DFT results

Crystal & Space group & Case & Method & Remark & ω$_{max}$(Γ) [cm^-1] & experiment \\
\hline
ordered Cd$_{0.75}$Mg$_{0.25}$S$_{0.75}$Se$_{0.25}$ & No. 38 & - & MACE-MPA-0+D3(BJ) (machine-learned potential) & without LO-TO splitting & 308 & - \\
Fe3Ni2 & P-3m1 & - & PET-OMat-S (machine-learned potential) & without LO-TO splitting & 287 & - \\
GaLuB$_{2}$O$_{6}$ & No. 148 & - & PBEsol & without LO-TO splitting & 1226 & - \\
CO$_{2}$ phase I & - & at a pressure of 2 GPa & SevenNet-l3i5+D3(BJ) (machine-learned potential) & without LO-TO splitting & 2370 & CO2 (alpha-CO2 (cubic), Pa-3): highest zone-centre phonon 2344 cm⁻¹ (film, 65 K, infrared transmission spectroscopy) \\
Fe-Ni compound Fe$_{7}$Ni & No. 10 & - & MACE-MPA-0 (machine-learned potential) & without LO-TO splitting & 259 & - \\
V-Ru-Co-Cd compound VRuCoCd & No. 99 & - & PET-OMat-S (machine-learned potential) & without LO-TO splitting & 260 & - \\
V2ZrCo3 & P4/mmm & - & LDA & without LO-TO splitting & 280 & - \\
Mo-Pd compound MoPd$_{4}$ & No. 87 & - & MEAM (force field) & without LO-TO splitting & 224 & - \\